Dy2CuB8O16 (P21/c): calculated and measured properties

### Volume
| source | value | notes |
|---|---|---|
| r2SCAN meta-GGA | 9.79 Å³/atom | calculated |
| r²SCAN+U | 9.79 Å³/atom | calculated |
| measured | 9.87 Å³/atom | diffraction |